PtSeTe (space group P3m1), (11-20)-oriented surface, d_slab = 7.9 Å by DFT (PBE) → work function 4.93 eV
ZnSnO3 (space group C2/m) by DFT (PBE) → formation energy -1.51 eV per atom
barium diselenide (BaSe2) (space group C2/c), (010)-oriented surface, d_slab = 9.6 Å by HSE06@PBE → ionization potential 4.88 eV
bismuth telluride iodide (BiTeI) (space group P3m1), nanosheet, thickness of 2 layers by revPBE+D3(BJ) → calculated band gap 1.28 eV [observed: bulk BiTeI (trigonal polar layered, P3m1): band gap = 0.36 eV (optical spectroscopy)]
1T'-molybdenum ditelluride by PBE+D3(BJ) → volume 24.2 Å³ per atom [observed: MoTe2 (P63/mmc): volume = 24.96 Å³/atom (diffraction)]
lithium orthothioborate (Li3BS3) (space group Pnma), silicon-for-boron substitution, 1 out of 4 by DFT (PBEsol) → substitution energy 0.62 eV
LaCu4Ni (space group Cmmm) by SCAN (remark: doubtful: it includes the strain energy of another functional's geometry) → formation energy -0.19 eV per atom [observed: LaCu4Ni (P6/mmm): formation enthalpy = -93.3 kJ/mol (298 K)]
CsCl-type nickel monoaluminide by DFT (r2SCAN) → density of states within about 0.4 eV of the Fermi level 0.429 states/eV per atom
In3Se2S (space group Cm), sheet, 1 layer by PBE+D3(BJ) → cleavage energy 0.30 J/m²
α-sodium trioxovanadate(V) (space group C2/c), (001)-oriented surface, d_slab = 11.1 Å by DFT (PBE) → ionization potential 6.61 eV
Ge2SeTe (space group Cm), (010)-oriented surface, d_slab = 4.0 Å by hybrid DFT (HSE06) → calculated band gap 1.41 eV
TiGeSi (space group C2/c), (100)-oriented surface, d_slab = 10.6 Å by DFT (r2SCAN) → density of states within about 0.2 eV of the Fermi level 0.454 states/eV per atom
willemite-II silicon nitride, aluminum-for-silicon substitution, 1 out of 24 by DFT (PBEsol) → lattice constant a 6.471 Å, mean distance from the doped site to its 4 nearest neighbours 1.855 Å, change in volume per atom 0.748 %
PbCdTe2 (space group R3m), nanosheet, thickness of 2 layers by DFT (LDA) → cleavage energy 0.24 J/m²
ZrTiS4 (space group P-3m1), neutral zirconium monovacancy, supercell size: 24 atoms, reference: pure elements by PBE+D3(BJ) → formation energy 8.92 eV
Sc3AlN4 (space group I4/mmm), silicon-for-aluminum substitution, 1 out of 4 by DFT (r2SCAN) → calculated widest gap near the Fermi level 1.027 eV, calculated gap between filled and empty levels 0.000 eV